DFT results

HfAlC2 in P4/mmm, (110) surface, 9.0 Å film by HISS => calculated band-gap energy 0.0 eV
La$_{2}$Ni$_{2}$Ga in C2/c, (010) surface plane, 5.5 Å thick layer by vdW-DF-C09 (remark: doubtful: it includes the strain energy of another functional's geometry) => surface energy per unit area 1.4 J/m^2
Sr$_{3}$HfV$_{2}$O$_{9}$ in P$\bar{3}$m1, Fe substitutional on vanadium, 1 of 4 replaced by r²SCAN => unit-cell parameter a 5.572 Å, cell length c 6.836 Å, average bond length at the dopant site (6 nearest neighbors) 2.004 Å, volume change per atom 1.007 %
La$_{4}$AgAu$_{3}$ in Pm by SevenNet-l3i5 (machine-learned potential) => transverse sound velocity v$_{t}$ of the polycrystalline aggregate 1.101 km s⁻¹, θ$_{D}$^el 121.8 K
CeIrIn$_{5}$ in P4/mmm, Mn substitutional on Ir, 1 of 4 replaced by vdW-DF-cx (remark: doubtful: it includes the strain energy of another functional's geometry) => substitutional energy 1.5 eV
NbWMo3 in I4mm, (110) surface, 6.7 Å film by GGA-PBEsol => surface energy per unit area 3.2 J/m^2
La$_{6}$PSb$_{5}$ in C2/m by r²SCAN => atomic volume 34 Å^3/atom
YSc$_{2}$Cu in Cmcm, neutral Sc-on-Y antisite, 32-atom cell, chemical potentials of the pure elements by HSE (remark: doubtful: it includes the strain energy of another functional's geometry) => E$_{f}$ 0.2 eV
HfCoSi in P4/nmm, Cu substitutional on Co, 1 of 8 replaced by PET-OMat-S (machine-learned potential) => substitutional energy 1.1 eV
Pb2MoO5 in I4mm by vdW-DF-C09 => atomic volume 17 Å^3/atom; vs expt.: Pb2MoO5 (C2/m): volume = 16.98 Å³/atom (diffraction)
LaTaN$_{2}$O in Pmc2$_{1}$, neutral N vacancy (5-fold site), 40-atom simulation cell by HSE => calculated largest eigenvalue gap in the neighborhood of the Fermi level 1.035 eV, calculated HOMO-LUMO energy gap ΔE$_{HL}$ 0.000 eV; vs expt.: undoped LaTaN2O (phase not stated): optical gap = 2.0 eV (powder, diffuse reflectance onset)
TaNbGe in Pnma, (001) surface plane, 16.9 Å thick layer by BEEF-vdW (remark: doubtful: it includes the strain energy of another functional's geometry) => surface energy per unit area 2.3 J/m^2
Al3BN2P2 in P3m1 by PET-MAD-S 1.6 (machine-learned potential) => atomic volume 13 Å^3/atom
RuS, neutral Ru vacancy in a sheet, 36-atom cell, Ru-rich by PET-OMat-S (machine-learned potential) => E$_{f}$ 0.9 eV
Nb2PdSi2 in P4/mbm, (100) surface, 15.9 Å film by r²SCAN => average nearest-neighbor distance 2.469 Å, film thickness (nucleus to nucleus) 14.67 Å, separation of the closest pair of atoms 2.337 Å
CaCdPb in P$\bar{6}$2m, (10$\bar{1}$0) surface plane, 13.3 Å thick layer by LDA (remark: doubtful: it includes the strain energy of another functional's geometry) => surface energy per unit area 1.0 J/m^2
BaNi$_{3}$Ge$_{2}$ in P6$_{3}$/mmc, Ga substitutional on Ge, 1 of 12 replaced by HSE => mean density of states in a window of roughly ±0.4 eV centred on E$_{F}$ 0.456 states/eV per atom
TaMoReSe6 in Cm by rVV10 => heat of formation -0.6 eV per atom
NbWMoSe$_{6}$ in Cm, As substitutional on Se (site 3 of 6), 1 of 18 replaced by rev-vdW-DF2 (remark: doubtful: it includes the strain energy of another functional's geometry) => substitutional energy 1.5 eV
Ti$_{4}$C$_{2}$PSe in P$\bar{6}$m2 by r²SCAN => mean density of states in a window of roughly ±0.4 eV centred on E$_{F}$ 0.410 states/eV per atom
Ca$_{2}$Ir$_{2}$Al$_{3}$ in C2/m by LDA => calculated band-gap energy 0.0 eV
La8As3PSe4 in R-3m, neutral P-on-As antisite, 32-atom cell, from the pure elements by PET-MAD-S 1.6 (machine-learned potential) => E$_{f}$ 0.0 eV
RaSnF6 in R-3 by GGA-PBEsol (remark: without LO-TO splitting) => top zone-centre optical mode 553 cm⁻¹
Nb2CuZn3 in P63/mmc, (10-10) surface, 8.7 Å film by BEEF-vdW (remark: doubtful: it includes the strain energy of another functional's geometry) => surface energy per unit area 1.8 J/m^2
MgPt2Al in P4/mmm by LDA (remark: doubtful: it includes the strain energy of another functional's geometry) => heat of formation -1.0 eV per atom
cubic Laves phase lanthanum dialuminide in Fd$\bar{3}$m, Ga substitutional on Al, 1 of 16 replaced by GGA-PBEsol => substitutional energy -0.2 eV
Cr$_{3}$GaC$_{2}$ in P6$_{3}$/mmc, Mo substitutional on Cr (6-fold site), 1 of 24 replaced by GGA-PBEsol => unit-cell parameter a 2.873 Å, cell length c 17.04 Å, average bond length at the dopant site (6 nearest neighbors) 2.110 Å, volume change per atom 1.137 %
Si3Ge2C in Cmc21 by PET-MAD-S 1.6 (machine-learned potential) => heat of formation 0.1 eV per atom
Al$_{4}$Co in C2/m by GGA-PBEsol => atomic volume 15 Å^3/atom
ordered Mg$_{0.25}$Cd$_{0.75}$Te in Pm, neutral Cd vacancy (site 1 of 3), 32-atom simulation cell by WC (remark: doubtful: the moment doesn't fit the electron count, so bands are partly filled on this k-mesh) => total spin moment m$_{s}$ of the cell 1.23 μB, maximum atom-resolved spin moment 0.215 μB
Sc$_{3}$Rh in Pnma, Ti substitutional on Sc (12-fold site), 1 of 24 replaced by r²SCAN => unit-cell parameter a 6.575 Å, unit cell dimension b 8.456 Å, cell length c 6.077 Å, average bond length at the dopant site (2 nearest neighbors) 2.495 Å, volume change per atom -1.022 %
LiAuS$_{2}$ in C2/m, (100) surface plane, 10.1 Å thick layer by BLYP => calculated band-gap energy 0.6 eV